1. monoclinic ordered Sn0.5Ge0.5O2 (P21/c, No. 14): PBEsol minimum distance between any two atoms 1.861 Å
2. wurtzite gallium(III) phosphide (P63mc, No. 186), (11-20) facet, film thickness 7.7 Å: PBEsol+D3(BJ) CBM depth below vacuum 3.9 eV [experiment: GaP (cubic, F-43m): electron affinity 3.8 eV]
3. orthorhombic W2MoSi6 (Fmmm, No. 69), neutral Si vacancy defect (next to 3 Mo, 5 Si and 2 W), vs. pure elements, 27 atoms/cell: PBEsol defect formation enthalpy ΔH_f 3.0 eV
4. FeB-type YNi (Pnma), (001) surface, 5.4 Å film: PBEsol E_vac − E_F 3.0 eV
5. monoclinic Si2GeN4 (P21/m, No. 11), (010) facet, film thickness 5.9 Å: PBEsol mean nearest-neighbor separation 1.692 Å, geometric slab thickness excluding atomic radii 4.953 Å, minimum distance between any two atoms 1.614 Å
6. Li6PtPb2 (P-62m), Sn substituting for Pb, 1 in 6: LDA (remark: doubtful) substitution energy E_sub -0.3 eV
7. CuPt-ordered InGaP2 (R3m): PW91 theoretical bandgap energy 0.6 eV [experiment: band gap 1.85 eV (CuPt-ordered, 298 K, ordered alloy, smallest gap observed)]
8. cubic indium(III) nitride (InN) (F-43m, No. 216), (110) facet, film thickness 8.8 Å: PET-MAD-S 1.6 (machine-learned potential) E_surf 1.5 J/m2
9. orthorhombic AgCd2AlTe4 (Pmm2, No. 25), I replacing Te (next to 1 Ag, 1 Al and 2 Cd), site fraction 1/16: PBEsol D(E) averaged from about 0.4 eV below to about 0.4 eV above E_F 0.089 states/eV per atom
10. rhombohedral Au5Sb (R32, No. 155), Si replacing Sb, site fraction 1/4: SCAN (remark: doubtful: it includes the strain energy of another functional's geometry) substitution energy E_sub -0.3 eV
11. orthorhombic cadmium(II) chloride (CdCl2) (Pnnm, No. 58), (001) facet, film thickness 5.8 Å: rSCAN theoretical lowest direct band-gap energy E_dir 3.165 eV [experiment: bulk CdCl2 (R-3m): band gap 6.4 eV (single crystal, near-normal-incidence reflectance)]
12. tetragonal GaAl2 (I4/mmm, No. 139), (001) facet, film thickness 11.7 Å: revPBE (remark: doubtful) D(E) averaged from about 0.2 eV below to about 0.2 eV above E_F 0.397 states/eV per atom
13. tetragonal NaYBi (I4/mmm, No. 139): SevenNet-0 (machine-learned potential) bulk modulus B_0 20 GPa
14. HfNbS4 (P2/m), V substituting for Nb, 1 in 4: PBE+D3(BJ) spin polarization near the Fermi level 15.19 %
15. monoclinic Mg2TiSn3O10 (Cm, No. 8): LDA (remark: doubtful) harmonic mean of the directional hole effective masses 2.870 m0
16. zircon-type hafnium orthosilicate, neutral Si vacancy defect, 36 atoms/cell: AM05 net μ_spin per cell 4 μ_B, maximum local spin moment 0.698 μ_B
17. tetragonal Ta2V3CN4 (I4/mmm, No. 139), (110) facet, film thickness 6.3 Å: PBE E_vac − E_F 3.1 eV
18. W3Ge2Si4 (Fmm2), (100) surface, 4.6 Å film: PBEsol E_vac − E_F 4.8 eV
19. trigonal Ge3Si2C (P3m1, No. 156), Bi replacing Ge (next to 3 Ge and 1 Si), site fraction 1/12: r2SCAN D(E) averaged from about 0.4 eV below to about 0.4 eV above E_F 0.145 states/eV per atom
20. hexagonal actinium nitride (AcN) (P63mc, No. 186), Ba replacing Ac, site fraction 1/18: PBEsol substitution energy E_sub 1.7 eV
21. trigonal SnWS2TeSe (P3m1, No. 156): PET-OMAD-S (machine-learned potential) (remark: doubtful: it includes the strain energy of another functional's geometry) mixing energy relative to SnWS2Se2 and SnWS2Te2 in the P3m1 structure 42.26 meV per atom
22. tetragonal MgTaNbO6 (P-421m, No. 113), (100) facet, film thickness 9.5 Å: PBEsol CBM depth below vacuum 5.1 eV
23. tetragonal ScBS3 (I-4m2, No. 119), (100) facet, film thickness 3.4 Å: PBE (remark: doubtful: it includes the strain energy of another functional's geometry) E_surf 0.4 J/m2
24. gallium(II) telluride (GaTe), free-standing 2D crystal: WC IP 5.3 eV
25. orthorhombic ZrPtGe2 (Pmn21, No. 31), (100) facet, film thickness 4.1 Å: LDA (remark: doubtful: it includes the strain energy of another functional's geometry) E_surf 1.5 J/m2
26. WMoO6 (Pmn21), sheet, 1 layer: r²SCAN+rVV10 CBM effective mass 0.54 m0
27. rhombohedral NaCrSe2 (R-3m, No. 166): MACE-MPA-0 (machine-learned potential) atomic volume 21 A^3/atom [experiment: volume 20.34 Å³/atom (4 K, diffraction)]
28. orthorhombic IrSbS (Pmn21, No. 31), (100) facet, film thickness 3.8 Å: HSE06 IP 5.1 eV
29. orthorhombic ordered CuHg0.5Zn0.5 (Pmmm, No. 47), (110) facet, film thickness 4.3 Å: PW91 D(E) averaged from about 0.2 eV below to about 0.2 eV above E_F 0.419 states/eV per atom
30. orthorhombic NbRuCuAl (Pmmm, No. 47), neutral Cu vacancy defect, vs. pure elements, 32 atoms/cell: BLYP (remark: doubtful: it includes the strain energy of another functional's geometry) defect formation enthalpy ΔH_f 0.2 eV
31. tetragonal CaCo2P2 (I4/mmm, No. 139), (100) facet, film thickness 3.9 Å: PBE maximum local spin moment 0.000 μ_B
32. monoclinic Cs2SnPbCl3Br3 (Pm, No. 6): PW91 harmonic mean of the directional hole effective masses 0.209 m0, mixing energy relative to Cs2Pb2Cl3Br3 and Cs2Sn2Cl3Br3 in the Amm2 structure 0.617 meV per atom